Computed values

zinc-blende ZnSe in F-43m by DFT-PBEsol -> shear modulus (Hill average) 28.64 GPa, Young's modulus (Hill average) 75.07 GPa, elastic constant C11 89.83 GPa, elastic constant C12 54.27 GPa, elastic constant C44 39.41 GPa; vs measured: shear modulus = 28.9 GPa (polycrystal, ultrasonic pulse-echo overlap), Young's modulus = 70 GPa (CVD material), C11 = 80.96 GPa (cubic, single crystal, 298 K), C12 = 48.8 GPa (cubic, 293 K), C44 = 44.05 GPa (cubic, single crystal, 298 K, constant E)
ordered Si2.5Ge0.5Sb4 in Pm by PET-OMat-S (machine-learned potential) -> lowest optical phonon at the zone centre (negative if imaginary) -49.51 cm⁻¹
WSTe, sheet, -0.5% biaxial strain in its plane by DFT-PBEsol -> energy relative to the unstrained cell 0.939 meV/atom, mean in-plane stress, positive in tension -0.744 N/m
MnPtNi2 in Pmmm by WC -> density of states within about 0.2 eV of the Fermi level 1.219 states/eV per atom, mean Fermi velocity 2.287 10⁵ m/s, spin polarisation near the Fermi level -19.52 %, largest spin moment on one atom 3.440 μB
Mg6As2BiSb in Fmm2 by DFT-PBE -> lattice constant a 8.845 Å, lattice constant b 9.363 Å, lattice constant c 13.24 Å, density 3.794 g/cm³, mean distance to the nearest neighbour 2.758 Å
V2C in Fd-3m by DFT-PBEsol -> volume 10.7 Å³/atom; vs measured: V2C (Pbcn): volume = 10.99 Å³/atom (diffraction)
SnGe2Te2Se in P1 by DFT-PBEsol -> volume 26.6 Å³/atom
TaWO4 in Pmn21 by DFT-PBEsol -> volume 11.3 Å³/atom